How well do first-principles methods describe C3H4Cl2N4O4 (Cc)?

Volume. Calculations give 11.67 Å³/atom with r2SCAN+rVV10. Experiment gives 12.22 Å³/atom (150 K, diffraction).